DFT results

Compound & Space group & Theory & Result & measured \\
\hline
Lu2TeO6 & P42/mnm & Boltzmann equation in r²SCAN & share of the lattice thermal conductivity that is tunnelling between modes at 300 K by the Boltzmann equation in r2SCAN 2.23 %; mean width of the phonons, as a share of their frequency, in r2SCAN at 300 K 1.3 %; mean lattice thermal conductivity at 300 K by the Boltzmann equation in r2SCAN 14.07 W/(m K) & - \\
silver aluminium oxide & P63/mmc & Boltzmann equation in r²SCAN & share of the lattice thermal conductivity that is tunnelling between modes at 300 K by the Boltzmann equation in r2SCAN 0.49 %; ratio of the lattice thermal conductivity in r2SCAN at 300 K in the best direction to that in the worst 1.14; lattice thermal conductivity in r2SCAN at 300 K in the worst direction 39.3 W/(m K); mean width of the phonons, as a share of their frequency, in r2SCAN at 300 K 0.9 %; mean lattice thermal conductivity at 300 K by the Boltzmann equation in r2SCAN 42.92 W/(m K) & - \\
ordered Cd0.8Zn0.2S & R3m & Boltzmann equation in r²SCAN & share of the lattice thermal conductivity that is tunnelling between modes at 300 K by the Boltzmann equation in r2SCAN 1.53 %; ratio of the lattice thermal conductivity in r2SCAN at 300 K in the best direction to that in the worst 1.15; lattice thermal conductivity in r2SCAN at 300 K in the worst direction 6.90 W/(m K); mean width of the phonons, as a share of their frequency, in r2SCAN at 300 K 1.5 %; mean lattice thermal conductivity at 300 K by the Boltzmann equation in r2SCAN 7.59 W/(m K) & - \\
O6TeTm2 & P42/mnm & Boltzmann equation in r²SCAN & share of the lattice thermal conductivity that is tunnelling between modes at 300 K by the Boltzmann equation in r2SCAN 2.72 %; mean width of the phonons, as a share of their frequency, at 300 K by the Boltzmann equation in r2SCAN 1.49 %; mean lattice thermal conductivity at 300 K by the Boltzmann equation in r2SCAN 11.88 W/(m K); mean lattice thermal conductivity in r2SCAN at 300 K in grains of 50 nm 5.7 W/(m K) & - \\
silver gallium ditelluride & I-42d & Boltzmann equation in r²SCAN+rVV10 & share of the lattice thermal conductivity that is tunnelling between modes at 300 K by the Boltzmann equation in r2SCAN 5.75 %; ratio of the best direction's lattice thermal conductivity to the worst's at 300 K by the Boltzmann equation in r2SCAN 1.04; lattice thermal conductivity in r2SCAN with dispersion forces at 300 K in the worst direction 1.53 W/(m K); mean width of the phonons, as a share of their frequency, at 300 K by the Boltzmann equation in r2SCAN 3.32 %; mean lattice thermal conductivity at 300 K by the Boltzmann equation in r2SCAN 1.57 W/(m K) & thermal conductivity 1 W/(m K) (chalcopyrite, 300 K) \\
Ni3S8Ta2 & Pbam & Boltzmann equation in r²SCAN & share of the lattice thermal conductivity that is tunnelling between modes at 300 K by the Boltzmann equation in r2SCAN 0.67 %; ratio of the best direction's lattice thermal conductivity to the worst's at 300 K by the Boltzmann equation in r2SCAN 8.00; lattice thermal conductivity in its worst direction at 300 K by the Boltzmann equation in r2SCAN 4.72 W/(m K); mean width of the phonons, as a share of their frequency, at 300 K by the Boltzmann equation in r2SCAN 0.63 %; mean lattice thermal conductivity at 300 K by the Boltzmann equation in r2SCAN 16.51 W/(m K) & - \\
Ga2SbSe4 & P4/nnc & Boltzmann equation in r²SCAN+rVV10 & share of the lattice thermal conductivity that is tunnelling between modes at 300 K by the Boltzmann equation in r2SCAN 6.41 %; ratio of the best direction's lattice thermal conductivity to the worst's at 300 K by the Boltzmann equation in r2SCAN 2.05; lattice thermal conductivity in its worst direction at 300 K by the Boltzmann equation in r2SCAN 1.88 W/(m K); mean width of the phonons, as a share of their frequency, at 300 K by the Boltzmann equation in r2SCAN 1.47 %; mean lattice thermal conductivity at 300 K by the Boltzmann equation in r2SCAN 2.54 W/(m K); mean lattice thermal conductivity in r2SCAN with dispersion forces at 300 K in grains of 20 nm 1.03 W/(m K) & - \\
GaO6Y3 & Cmc21 & Boltzmann equation in r²SCAN & share of the lattice thermal conductivity that is tunnelling between modes at 300 K by the Boltzmann equation in r2SCAN 7.71 %; ratio of the best direction's lattice thermal conductivity to the worst's at 300 K by the Boltzmann equation in r2SCAN 1.66; lattice thermal conductivity in its worst direction at 300 K by the Boltzmann equation in r2SCAN 4.38 W/(m K); mean width of the phonons, as a share of their frequency, at 300 K by the Boltzmann equation in r2SCAN 1.80 %; mean lattice thermal conductivity in r2SCAN at 300 K 5.75 W/(m K) & - \\
Ga2GeSe & I-42d & Boltzmann equation in r²SCAN+rVV10 & share of the lattice thermal conductivity that is tunnelling between modes at 300 K by the Boltzmann equation in r2SCAN 1.77 %; ratio of the best direction's lattice thermal conductivity to the worst's at 300 K by the Boltzmann equation in r2SCAN 1.05; lattice thermal conductivity in its worst direction at 300 K by the Boltzmann equation in r2SCAN 10.23 W/(m K); mean width of the phonons, as a share of their frequency, at 300 K by the Boltzmann equation in r2SCAN 1.10 %; mean lattice thermal conductivity in r2SCAN with dispersion forces at 300 K 10.58 W/(m K) & - \\
Nb2Pd3Se8 & Pbam & Boltzmann equation in r²SCAN & share of the lattice thermal conductivity that is tunnelling between modes at 300 K by the Boltzmann equation in r2SCAN 1.12 %; ratio of the best direction's lattice thermal conductivity to the worst's at 300 K by the Boltzmann equation in r2SCAN 10.35; lattice thermal conductivity in its worst direction at 300 K by the Boltzmann equation in r2SCAN 2.00 W/(m K); mean width of the phonons, as a share of their frequency, at 300 K by the Boltzmann equation in r2SCAN 0.71 %; mean lattice thermal conductivity at 300 K by the Boltzmann equation in r2SCAN 8.56 W/(m K) & - \\
ordered Sc2Te0.5S2.5 & C2/m & Boltzmann equation in r²SCAN & share of the lattice thermal conductivity that is tunnelling between modes at 300 K by the Boltzmann equation in r2SCAN 5.00 %; mean width of the phonons, as a share of their frequency, at 300 K by the Boltzmann equation in r2SCAN 1.80 % & - \\
Ag2MgGeS4 & P-42m & Boltzmann equation in r²SCAN & share of the lattice thermal conductivity that is tunnelling between modes at 300 K by the Boltzmann equation in r2SCAN 13.51 %; ratio of the best direction's lattice thermal conductivity to the worst's at 300 K by the Boltzmann equation in r2SCAN 1.66; lattice thermal conductivity in its worst direction at 300 K by the Boltzmann equation in r2SCAN 0.82 W/(m K); mean width of the phonons, as a share of their frequency, at 300 K by the Boltzmann equation in r2SCAN 5.25 %; mean lattice thermal conductivity at 300 K by the Boltzmann equation in r2SCAN 1.18 W/(m K) & - \\
AgCd2InSe4 & I-42m & Boltzmann equation in r²SCAN+rVV10 & share of the lattice thermal conductivity that is tunnelling between modes at 300 K by the Boltzmann equation in r2SCAN 8.09 %; ratio of the lattice thermal conductivity in r2SCAN with dispersion forces at 300 K in the best direction to that in the worst 1.09; lattice thermal conductivity in r2SCAN with dispersion forces at 300 K in the worst direction 1.38 W/(m K); mean width of the phonons, as a share of their frequency, in r2SCAN with dispersion forces at 300 K 3.7 %; mean lattice thermal conductivity at 300 K by the Boltzmann equation in r2SCAN 1.42 W/(m K) & - \\
AsCdInS & R3m & Boltzmann equation in r²SCAN+rVV10 & share of the lattice thermal conductivity that is tunnelling between modes at 300 K by the Boltzmann equation in r2SCAN 0.50 %; ratio of the best direction's lattice thermal conductivity to the worst's at 300 K by the Boltzmann equation in r2SCAN 1.00; lattice thermal conductivity in its worst direction at 300 K by the Boltzmann equation in r2SCAN 12.83 W/(m K); mean width of the phonons, as a share of their frequency, at 300 K by the Boltzmann equation in r2SCAN 1.08 %; mean lattice thermal conductivity at 300 K by the Boltzmann equation in r2SCAN 12.84 W/(m K); mean lattice thermal conductivity in r2SCAN with dispersion forces at 300 K in grains of 20 nm 2.59 W/(m K) & - \\
Cd2SnSiP4 & I-4 & Boltzmann equation in r²SCAN+rVV10 & share of the lattice thermal conductivity that is tunnelling between modes at 300 K by the Boltzmann equation in r2SCAN 0.47 %; ratio of the lattice thermal conductivity in r2SCAN with dispersion forces at 300 K in the best direction to that in the worst 1.18; lattice thermal conductivity in r2SCAN with dispersion forces at 300 K in the worst direction 10.66 W/(m K); mean width of the phonons, as a share of their frequency, in r2SCAN with dispersion forces at 300 K 1.0 %; mean lattice thermal conductivity at 300 K by the Boltzmann equation in r2SCAN 11.91 W/(m K) & - \\
spinel MgTe4Y2 & - & Boltzmann equation in r²SCAN & share of the lattice thermal conductivity that is tunnelling between modes at 300 K by the Boltzmann equation in r2SCAN 3.18 %; ratio of the best direction's lattice thermal conductivity to the worst's at 300 K by the Boltzmann equation in r2SCAN 1.00; lattice thermal conductivity in its worst direction at 300 K by the Boltzmann equation in r2SCAN 3.85 W/(m K); mean width of the phonons, as a share of their frequency, at 300 K by the Boltzmann equation in r2SCAN 1.13 %; mean lattice thermal conductivity in r2SCAN at 300 K 3.85 W/(m K) & - \\
ordered Ge0.5Si0.5S2 & I-4 & Boltzmann equation in r²SCAN & share of the lattice thermal conductivity that is tunnelling between modes at 300 K by the Boltzmann equation in r2SCAN 0.54 %; ratio of the best direction's lattice thermal conductivity to the worst's at 300 K by the Boltzmann equation in r2SCAN 1.34; lattice thermal conductivity in its worst direction at 300 K by the Boltzmann equation in r2SCAN 8.28 W/(m K); mean width of the phonons, as a share of their frequency, at 300 K by the Boltzmann equation in r2SCAN 0.69 %; mean lattice thermal conductivity at 300 K by the Boltzmann equation in r2SCAN 9.21 W/(m K) & - \\
GeSiO4 & I-4 & Boltzmann equation in r²SCAN & share of the lattice thermal conductivity that is tunnelling between modes at 300 K by the Boltzmann equation in r2SCAN 1.57 %; ratio of the best direction's lattice thermal conductivity to the worst's at 300 K by the Boltzmann equation in r2SCAN 1.53; lattice thermal conductivity in its worst direction at 300 K by the Boltzmann equation in r2SCAN 9.41 W/(m K); mean width of the phonons, as a share of their frequency, at 300 K by the Boltzmann equation in r2SCAN 1.77 %; mean lattice thermal conductivity at 300 K by the Boltzmann equation in r2SCAN 12.76 W/(m K) & - \\
OTeZr & P4/nmm & Boltzmann equation in r²SCAN+rVV10 & share of the lattice thermal conductivity that is tunnelling between modes at 300 K by the Boltzmann equation in r2SCAN 1.10 %; ratio of the best direction's lattice thermal conductivity to the worst's at 300 K by the Boltzmann equation in r2SCAN 6.50; lattice thermal conductivity in its worst direction at 300 K by the Boltzmann equation in r2SCAN 2.09 W/(m K); mean width of the phonons, as a share of their frequency, at 300 K by the Boltzmann equation in r2SCAN 1.75 %; mean lattice thermal conductivity at 300 K by the Boltzmann equation in r2SCAN 9.77 W/(m K) & - \\
BCu2GaS4 & I-4 & Boltzmann equation in r²SCAN & share of the lattice thermal conductivity that is tunnelling between modes at 300 K by the Boltzmann equation in r2SCAN 2.00 %; ratio of the best direction's lattice thermal conductivity to the worst's at 300 K by the Boltzmann equation in r2SCAN 1.06; lattice thermal conductivity in its worst direction at 300 K by the Boltzmann equation in r2SCAN 6.73 W/(m K); mean width of the phonons, as a share of their frequency, at 300 K by the Boltzmann equation in r2SCAN 1.90 %; mean lattice thermal conductivity in r2SCAN at 300 K 6.9 W/(m K) & - \\
Li4Ca3Si2N6 & C2/m & Boltzmann equation in r²SCAN & share of the lattice thermal conductivity that is tunnelling between modes at 300 K by the Boltzmann equation in r2SCAN 11.00 %; ratio of the best direction's lattice thermal conductivity to the worst's at 300 K by the Boltzmann equation in r2SCAN 1.32; lattice thermal conductivity in its worst direction at 300 K by the Boltzmann equation in r2SCAN 3.81 W/(m K); mean width of the phonons, as a share of their frequency, at 300 K by the Boltzmann equation in r2SCAN 2.20 %; mean lattice thermal conductivity in r2SCAN at 300 K 4.32 W/(m K) & - \\
N2SZr2 & P63/mmc & Boltzmann equation in r²SCAN+rVV10 & share of the lattice thermal conductivity that is tunnelling between modes at 300 K by the Boltzmann equation in r2SCAN 0.61 %; ratio of the best direction's lattice thermal conductivity to the worst's at 300 K by the Boltzmann equation in r2SCAN 1.85; lattice thermal conductivity in its worst direction at 300 K by the Boltzmann equation in r2SCAN 13.18 W/(m K); mean width of the phonons, as a share of their frequency, at 300 K by the Boltzmann equation in r2SCAN 0.75 %; mean lattice thermal conductivity at 300 K by the Boltzmann equation in r2SCAN 20.68 W/(m K) & - \\
Ca6SiO8 & Fm-3m & Boltzmann equation in r²SCAN & share of the lattice thermal conductivity that is tunnelling between modes at 300 K by the Boltzmann equation in r2SCAN 6.94 %; ratio of the best direction's lattice thermal conductivity to the worst's at 300 K by the Boltzmann equation in r2SCAN 1.00; lattice thermal conductivity in its worst direction at 300 K by the Boltzmann equation in r2SCAN 7.65 W/(m K); mean width of the phonons, as a share of their frequency, at 300 K by the Boltzmann equation in r2SCAN 2.24 %; mean lattice thermal conductivity at 300 K by the Boltzmann equation in r2SCAN 7.65 W/(m K); mean lattice thermal conductivity in r2SCAN at 300 K in grains of 20 nm 3.19 W/(m K) & - \\
AsIPb2 & R-3m & Boltzmann equation in r²SCAN+rVV10 & share of the lattice thermal conductivity that is tunnelling between modes at 300 K by the Boltzmann equation in r2SCAN 6.00 %; mean width of the phonons, as a share of their frequency, at 300 K by the Boltzmann equation in r2SCAN 3.50 % & - \\
BiGa2P & I-42d & Boltzmann equation in r²SCAN+rVV10 & share of the lattice thermal conductivity that is tunnelling between modes at 300 K by the Boltzmann equation in r2SCAN 1.00 %; ratio of the best direction's lattice thermal conductivity to the worst's at 300 K by the Boltzmann equation in r2SCAN 1.22; lattice thermal conductivity in its worst direction at 300 K by the Boltzmann equation in r2SCAN 10.78 W/(m K); mean width of the phonons, as a share of their frequency, at 300 K by the Boltzmann equation in r2SCAN 0.50 %; mean lattice thermal conductivity in r2SCAN with dispersion forces at 300 K 12.3 W/(m K) & - \\
As4BeMgSi2 & I-4 & Boltzmann equation in r²SCAN & share of the lattice thermal conductivity that is tunnelling between modes at 300 K by the Boltzmann equation in r2SCAN 0.31 %; ratio of the best direction's lattice thermal conductivity to the worst's at 300 K by the Boltzmann equation in r2SCAN 1.01; lattice thermal conductivity in its worst direction at 300 K by the Boltzmann equation in r2SCAN 30.51 W/(m K); mean width of the phonons, as a share of their frequency, at 300 K by the Boltzmann equation in r2SCAN 0.42 %; mean lattice thermal conductivity at 300 K by the Boltzmann equation in r2SCAN 30.61 W/(m K); mean lattice thermal conductivity in r2SCAN at 300 K in grains of 20 nm 4.83 W/(m K) & - \\
CdInSbTe & R3m & Boltzmann equation in r²SCAN+rVV10 & share of the lattice thermal conductivity that is tunnelling between modes at 300 K by the Boltzmann equation in r2SCAN 1.05 %; ratio of the lattice thermal conductivity in r2SCAN with dispersion forces at 300 K in the best direction to that in the worst 1.05; lattice thermal conductivity in r2SCAN with dispersion forces at 300 K in the worst direction 5.27 W/(m K); mean width of the phonons, as a share of their frequency, in r2SCAN with dispersion forces at 300 K 1.9 %; mean lattice thermal conductivity at 300 K by the Boltzmann equation in r2SCAN 5.45 W/(m K) & - \\
alpha-NaAlO2 & R-3m & Boltzmann equation in r²SCAN & share of the lattice thermal conductivity that is tunnelling between modes at 300 K by the Boltzmann equation in r2SCAN 1.00 %; ratio of the best direction's lattice thermal conductivity to the worst's at 300 K by the Boltzmann equation in r2SCAN 2.10; lattice thermal conductivity in its worst direction at 300 K by the Boltzmann equation in r2SCAN 13.27 W/(m K); mean width of the phonons, as a share of their frequency, at 300 K by the Boltzmann equation in r2SCAN 1.10 %; mean lattice thermal conductivity in r2SCAN at 300 K 22.98 W/(m K) & - \\
zincblende cadmium(II) telluride & F-43m & Boltzmann equation in r²SCAN & share of the lattice thermal conductivity that is tunnelling between modes at 300 K by the Boltzmann equation in r2SCAN 2.00 %; ratio of the best direction's lattice thermal conductivity to the worst's at 300 K by the Boltzmann equation in r2SCAN 1.00; lattice thermal conductivity in its worst direction at 300 K by the Boltzmann equation in r2SCAN 6.11 W/(m K); mean width of the phonons, as a share of their frequency, at 300 K by the Boltzmann equation in r2SCAN 2.70 %; mean lattice thermal conductivity in r2SCAN at 300 K 6 W/(m K) & thermal conductivity 7.5 W/(m K) (300 K) \\
GaInO3 II & - & Boltzmann equation in r²SCAN & share of the lattice thermal conductivity that is tunnelling between modes at 300 K by the Boltzmann equation in r2SCAN 1.00 %; ratio of the best direction's lattice thermal conductivity to the worst's at 300 K by the Boltzmann equation in r2SCAN 1.09; lattice thermal conductivity in its worst direction at 300 K by the Boltzmann equation in r2SCAN 21.97 W/(m K); mean width of the phonons, as a share of their frequency, at 300 K by the Boltzmann equation in r2SCAN 1.60 %; mean lattice thermal conductivity at 300 K by the Boltzmann equation in r2SCAN 23.32 W/(m K); mean lattice thermal conductivity in r2SCAN at 300 K in grains of 20 nm 6.81 W/(m K) & - \\
HfLi2P2 & P-3m1 & Boltzmann equation in r²SCAN+rVV10 & share of the lattice thermal conductivity that is tunnelling between modes at 300 K by the Boltzmann equation in r2SCAN 1.50 %; mean width of the phonons, as a share of their frequency, at 300 K by the Boltzmann equation in r2SCAN 1.44 % & - \\
YScV2O8 & I-4m2 & Boltzmann equation in r²SCAN & share of the lattice thermal conductivity that is tunnelling between modes at 300 K by the Boltzmann equation in r2SCAN 24.00 %; ratio of the best direction's lattice thermal conductivity to the worst's at 300 K by the Boltzmann equation in r2SCAN 1.16; lattice thermal conductivity in its worst direction at 300 K by the Boltzmann equation in r2SCAN 2.70 W/(m K); mean width of the phonons, as a share of their frequency, at 300 K by the Boltzmann equation in r2SCAN 4.90 %; mean lattice thermal conductivity in r2SCAN at 300 K 2.8 W/(m K) & - \\